{"formula": "Ga8 La3", "sg": "#71", "xc": "r²SCAN", "calculated bandgap [eV]": 0.00}
{"formula": "Cu2 Ge1 S2 Se1", "sg": "#36", "xc": "HSE06", "calculated bandgap [eV]": 1.29}
{"formula": "As3 Be2 P1 Sn2", "sg": "#5", "xc": "DD-RSH-CAM with spin-orbit coupling", "calculated bandgap [eV]": 1.28}
{"formula": "Ge1 In4 S4", "sg": "#205", "xc": "HSE06", "calculated bandgap [eV]": 2.02}
{"formula": "O5 Si2 Sr1", "sg": "#64", "xc": "HSE06", "calculated bandgap [eV]": 6.23}
{"formula": "NaBiTi2O6", "sg": "R3", "xc": "HSE06", "calculated bandgap [eV]": 4.17, "lab value": "Bi0.5Na0.5TiO3 (rhombohedral perovskite, R3c): band gap 3.3 eV"}
{"formula": "Au2 Bi3", "sg": "#194", "xc": "r²SCANh", "calculated bandgap [eV]": 0.00}
{"formula": "CaGa4O7", "sg": "C2/c", "xc": "an optimally tuned hybrid with spin-orbit coupling", "calculated bandgap [eV]": 5.79}
{"formula": "O23 Pb24 S1", "sg": "#38", "xc": "HSE06+D3", "calculated bandgap [eV]": 1.86}
{"formula": "AgGaTe2", "sg": "I-42d", "xc": "DD-r²SCANH with spin-orbit coupling", "calculated bandgap [eV]": 1.11, "lab value": "band gap 1.32 eV"}
{"formula": "Ga3 Ir1 Y1", "sg": "#221", "xc": "r²SCAN", "calculated bandgap [eV]": 0.00}
{"formula": "Au4 Ba1 Bi12", "sg": "#204", "xc": "r²SCAN+rVV10", "calculated bandgap [eV]": 0.00}
{"formula": "N2 Tl1 Y3", "sg": "#194", "xc": "HSE06", "calculated bandgap [eV]": 0.00}
{"formula": "N3 Sr1 W1", "sg": "#1", "xc": "HSE06", "calculated bandgap [eV]": 1.99}
{"formula": "Cd1 Mg1 Te4 Zn2", "sg": "#82", "xc": "r²SCAN", "calculated bandgap [eV]": 1.88}
{"formula": "Al2CTe", "sg": "I-42d", "xc": "G0W0 with spin-orbit coupling", "calculated bandgap [eV]": 1.60}